Calculated properties

triiron silicide (Fm$\bar{3}$m)
functional: r2SCAN
DOS within ~0.2 eV of E$_{F}$: 0.699 states/eV per atom
average Fermi velocity: 4.188 10⁵ m/s
spin polarisation near the Fermi level: -40.26 %
maximum local spin moment: 2.641 μ_B
experiment: ordered moment = 1.35 μB (DO3 ordered, for Fe, polarized neutron diffraction)

NiCo$_{2}$SiGe (P3m1), (11$\bar{2}$0) surface, 3.8 Å film
functional: PBEsol
work function Φ: 4.77 eV